Calculations on V2Pt2S6TeSe (P1) (in the ferromagnetic phase) with rMS-RPBEl yield a net spin moment of 0.17 μB per atom.
Calculations on Sc2FeIr (P4/mmm) with DFT (LDA) yield a net spin moment of 0.13 μB per atom.
With MS2, we obtain for manganese(II) carbodiimide (R-3m) a net spin moment of 0.00 μB per atom.
With DFT (r2SCAN), we obtain for Sc2FeZn4Ge2 (I4/mmm) (spins alternating (101) planes) a net spin moment of 0.00 μB per atom.
Calculations on B20 chromium monogermanide (P2_13) with v2-sregTM yield a net spin moment of 0.54 μB per atom.
Calculations on CoGaGe (P4/nmm) (+1.2% (001) biaxial strain) with rMS-RPBEl yield a net spin moment of 0.20 μB per atom.
With DFT-PBEsol, we obtain for Fe4Co3Ni (I4/mmm) a net spin moment of 2.09 μB per atom.
With DFT-PBEsol, we obtain for HfMnRhRu (P-42m) a net spin moment of 1.05 μB per atom.
With r²SCAN+SOC, we obtain for IrCo (Pm-3m) (remark: not the ground state) a net spin moment of 1.64 μB per atom.
Calculations on chromous iodide (Cmc2_1) with PBEsol+SOC yield a net spin moment of 1.33 μB per atom.
Calculations on Pt3Ni3Cd2 (Pmmm) with hybrid DFT (HSE06) yield a net spin moment of 0.37 μB per atom.
With WC, we obtain for PdCoPt4 (Pmmm) a net spin moment of 0.54 μB per atom.
Calculations on FeCoPtPd (Pmmm) (at the lattice parameters of FeCoPtNi) with MS2 yield a net spin moment of 1.38 μB per atom.
With DFT (r2SCAN), we obtain for Co2GeSi (Pmma) a net spin moment of 0.39 μB per atom.
With vdW-DF-cx, we obtain for BaMn2NP (Cmcm) (remark: not the ground state) a net spin moment of 0.47 μB per atom.
Calculations on MnFe11Ir4 (Pm-3m) (-1.6% (001) biaxial strain) with OFR2 yield a net spin moment of 2.19 μB per atom.
With DFT-PBEsol, we obtain for VRuFePt (Pmmm) (remark: doubtful) a net spin moment of 0.34 μB per atom.
Calculations on CoRh6Au (P4/mmm) with DFT-PBEsol (remark: not the ground state) yield a net spin moment of 0.00 μB per atom.
With DFT-PBEsol, we obtain for NiCu (P3m1) (external pressure of 4 GPa) a net spin moment of 0.20 μB per atom.
With WC, we obtain for VRe2 (Fd-3m) a net spin moment of 0.33 μB per atom.
With optB88-vdW, we obtain for Fe2Ni9Pb (P4/mmm) a net spin moment of 0.83 μB per atom.
Calculations on EuRh2 (Fd-3m) (-3.6% biaxial strain in the (001) plane, other dimensions held) with WC yield a net spin moment of 2.11 μB per atom.
Calculations on trirutile Ta2VO6 (under biaxial strain of +2% in the (100) plane, other dimensions fixed) with mBEEF (remark: not the ground state) yield a net spin moment of 0.33 μB per atom.
Calculations on Fe3Rh5 (P4/mmm) with BEEF-vdW yield a net spin moment of 0.92 μB per atom.
Calculations on FePdPtAu5 (Pmm2) with hybrid DFT (HSE06) (remark: not the ground state) yield a net spin moment of 0.47 μB per atom.
With mBEEF, we obtain for C15 LaFe2 (Fd-3m) a net spin moment of 1.35 μB per atom.
With N12, we obtain for RbIrSbO6 (P312) (+5.4% shear strain between [11-20] and [0001]) a net spin moment of 0.30 μB per atom.
Experimentally, unstrained CuFeO2 (delafossite, rhombohedral, R-3m) has a saturation moment per atom of 1.25 μB (powder, in a saturating field, 8 K, pulsed-field magnetization). With DFT-PBEsol, we obtain for copper(I) ferrite (C2/m) (+2.4% (001) biaxial strain) a net spin moment of 0.00 μB per atom.
Calculations on Ga2CrTeO8 (Cmmm) (+1.2% (001) biaxial strain) with hybrid DFT (HSE06) yield a net spin moment of 0.17 μB per atom.
Calculations on chromium titanium aluminium carbide (P6_3/mmc) (uniaxial [0001] strain of -2%) with DFT-PBEsol yield a net spin moment of 0.25 μB per atom.
Calculations on Mn6S4SeTe (Cm) with r²SCAN+rVV10 (remark: not the ground state) yield a net spin moment of 2.50 μB per atom.
With DFT-PBEsol, we obtain for TiTaMn4 (P-3m1) (remark: doubtful) a net spin moment of 0.07 μB per atom.